Computed values

The (100) surface of Ag4Zn3 in I4/mmm (6.1 Å film) was studied in DFT-HSE06 (remark: doubtful: the cells may differ in a second way, such as a distortion that only some of them made, so their differences needn't come from the stated change), where its work function equals 4.13 eV. An atomically thin sheet of SnSi4C3Ge2 in Imm2 (number of layers: 1) was studied in r²SCAN+rVV10 (remark: doubtful), where its work function equals 4.34 eV. The (10-10) surface of Ca2Pd4InSn in P-3m1 (7.9 Å film) was studied in r²SCAN+SOC, where its work function equals 3.44 eV. Within MGGAC, an atomically thin sheet of Ca3Cu2O4Br2 in I4/mmm (number of layers: 1) is found to have a work function of 5.81 eV. The (110) face of Co3Cu2Al8 in Cmmm (t_film = 13.1 Å) was studied in DFT-r2SCAN, where its work function equals 4.27 eV. Within optB86b-vdW, arsenic on the selenium site (As_Se) (site 2 of 9) in a sheet of HfSn4SSe9 (site fraction 1/18) (remark: doubtful) is found to have a work function of 5.92 eV. Within DFT-PBEsol, the (10-11) face of Pd2NiSn4 in R-3m (t_film = 3.6 Å) is found to have a work function of 4.35 eV. The (10-10) face of La2Sc in R32 (t_film = 5.3 Å) was studied in DFT-HSE06, where its work function equals 3.03 eV. Within HSE06+D3(BJ), an atomically thin sheet of Ta2S in P4/nmm (number of layers: 1) (remark: doubtful) is found to have a work function of 3.67 eV. The (010) surface of MnP-type IrSi in Pnma (8.1 Å film) was studied in DFT-r2SCAN, where its work function equals 5.01 eV. Experiment gives IrSi (Pnma) a work function of 5.08 eV (photoemission in UHV). Within DFT-r2SCAN, the (110) face of Ni2CuAl in Pmmm (t_film = 6.2 Å) is found to have a work function of 4.89 eV. The (100) face of Ta2Mo in C2/m (t_film = 12.0 Å) was studied in DFT-r2SCAN, where its work function equals 3.94 eV.